First-principles data

Calculations on an indium atom occupying a lead lattice site in Pb1 Se2 Sn1 (R-3m, No. 166) (1 in 7) with MACE-MPA-0 (machine-learned potential) yield a substitution energy E_sub of 0.32 eV.
Calculations on Ge1 Si1 (Cmc21, No. 36) with r2SCAN meta-GGA (remark: doubtful) yield a ΔH_mix from the P63/mmc end members Si and Ge of 14.69 meV/atom.
With r²SCAN+D3(BJ), we obtain for S1 Sn1 Te1 (P3m1, No. 156) a DOS within ~0.4 eV of E_F of 0.254 states/eV per atom.
With PBE+D3(BJ), we obtain for a sheet of BiSbSeTe2 (C2/m) (1 layer) an E_f of -0.16 eV per atom.
With DFT (PBE), we obtain for the (100) surface of Pb2Be2MgS5 (C2/m) (19.3 Å film) a calculated smallest valence-to-conduction band gap at the same k-point of 1.063 eV.
With DFT (PBEsol), we obtain for a (10-10) slab of Cu1 Sn1 (about 7 Å thick, with Ta for the outermost Sn) a DOS within ~0.2 eV of E_F of 1.109 states/eV per atom.
With rSCAN, we obtain for the (0 1 0) facet of Ge1 Si1 Sn2 (Cm, No. 8) (8.3 Å film) a vacuum work function of 4.48 eV.
Calculations on C5 Ge3 (P-43m, No. 215) with DFT (PBE) yield a density of 5.564 g/cm³, an average nearest-neighbor distance of 1.783 Å, a cell length a of 4.361 Å, an average bond length from C to its 4 closest atoms of 1.851 Å and an average bond length from Ge to its 4 closest atoms of 1.973 Å.
With DFT (PBEsol), we obtain for Cu2 La1 Si2 (I4/mmm, No. 139) a DOS within ~0.4 eV of E_F of 0.274 states/eV per atom.
Calculations on Sb2 Sr1 Zn2 (P-3m1, No. 164) with DFT (PBE) (remark: doubtful) yield a DOS within ~0.2 eV of E_F of 0.042 states/eV per atom.
With MACE-MPA-0 (machine-learned potential), we obtain for C2 N4 Nb4 Ta1 V1 (Cm, No. 8) a bulk modulus B of 337 GPa.
Calculations on a 2D sheet of Se1 Te1 W1 (P-3m1, No. 164) (3 layers) with r²SCAN+D3(BJ) yield an energy of cleavage of 0.49 J/m².
With r2SCAN meta-GGA, we obtain for the (1 0 1) facet of Ca1 Fe2 P2 (I4/mmm, No. 139) (10.7 Å film) (remark: doubtful) a DOS within ~0.2 eV of E_F of 0.767 states/eV per atom.
Calculations on the (11-20) facet of Al1 As4 B1 Ga2 (P3m1, No. 156) (9.6 Å film) with DFT (PBEsol) yield an ionisation energy of 5.02 eV.
With r2SCAN meta-GGA, we obtain for a neutral missing aluminum atom in Al1 Ga1 O3 (R32, No. 155) (40-atom cell) an average outward displacement of the defect's nearest neighbors of 0.177 Å and a maximum change in position of a host atom of 0.252 Å.
Calculations on the (0001) facet of Mo1 Si1 Sn1 (P3212, No. 153) (11.7 Å film) with DFT (PBEsol) yield a γ_surf of 1.42 J/m².
Calculations on a neutral missing sodium atom in Mn1 Na2 Sb2 Zn1 (P-4m2, No. 115) (24-atom cell, from the pure elements) with PET-OMat-S (machine-learned potential) yield a formation energy of 0.94 eV.
With PBE+D3, we obtain for Bi2 S3 Sb2 Se2 Te1 (Pm, No. 6) (remark: doubtful) an orientationally averaged effective hole mass (harmonic average) of 0.403 mₑ.
With DFT (PBEsol), we obtain for Mo4 P6 Ta1 W1 (Pmm2, No. 25) a DOS within ~0.4 eV of E_F of 0.414 states/eV per atom.
Calculations on a palladium atom occupying a ruthenium lattice site in Al3 Co1 Ni1 Ru1 (P3m1, No. 156) (25% Pd) with DFT (PBE) yield a cell length a of 4.141 Å, a lattice parameter c of 5.075 Å, a doped-site bond distance d_avg, averaged over the 8 nearest neighbours of 2.572 Å and a volume change per atom of 0.817 %.
With PBE+D3(BJ), we obtain for a neutral native cesium interstitial in CsCl-type CsI (Pm-3m, No. 221) (32-atom cell) (remark: doubtful: the moment doesn't fit the electron count, so bands are partly filled on this k-mesh) a cell spin magnetic moment of 0.750 μ_B and a maximum local spin moment of 0.198 μ_B.
With DFT (PBE), we obtain for an aluminum atom occupying a silicon lattice site in Ge4 Si3 Ta1 (P-43m, No. 215) (8.33% Al) (remark: doubtful) a DOS within ~0.4 eV of E_F of 0.313 states/eV per atom.
With DFT-LDA, we obtain for a 2D sheet of Bi1 Sb1 Se2 Te1 (R3m, No. 160) (3 layers) a calculated smallest valence-to-conduction band gap at the same k-point of 0.403 eV. In experiments on bulk Bi1 Sb1 Se2 Te1 (tetradymite solid solution, R-3m), the band gap is 0.3 eV (77 K, scanning tunneling spectroscopy).
Calculations on a sheet of gamma-GaSe (R3m) (1 layer) with DFT-LDA yield an ionisation energy of 6.08 eV. Experiment gives GaSe (phase not stated) an ionisation energy of 5.4 eV.
With DFT (PBEsol), we obtain for a hafnium atom occupying a niobium lattice site in Al5 Cu1 Nb1 Ti1 (P4/mmm, No. 123) (1 in 4) a substitution energy E_sub of 0.14 eV.
Calculations on the (110) surface of zinc-blende MgSe (F-43m) (6.3 Å film) with rSCAN yield a γ_surf of 0.56 J/m².
With r2SCAN meta-GGA, we obtain for Pt1 S1 Te1 (P-3m1, No. 164) a DOS within ~0.4 eV of E_F of 0.388 states/eV per atom.
Calculations on Ag1 Cs2 F6 Ga1 (Fm-3m, No. 225) with DFT (PBE) yield a cell length a of 8.971 Å, a density of 5.127 g/cm³, an average nearest-neighbor distance of 2.255 Å and an average bond length from Cs to its 12 closest atoms of 3.185 Å.
Calculations on Ni1 Pd1 Si1 (P31m, No. 157) with DFT (PBE) yield a cell length a of 6.151 Å and a lattice parameter c of 3.508 Å.
Calculations on Sb4Se3Te3 (P2/m) with rev-vdW-DF2 yield a volume of 30.0 Å^3/atom.
With HSEsol, we obtain for a 2D sheet of Hf1 O5 Se1 Zr1 (remark: doubtful) an ionisation energy of 5.54 eV.
With HSE06 hybrid DFT, we obtain for the (11-20) surface of Pb4SnSe4Te (R3m) (6.5 Å film) a calculated band gap of 0.80 eV. When bulk Pb4SnSe4Te (alloy, Fm-3m) is measured, the band gap is 0.14 eV (300 K, handbook value).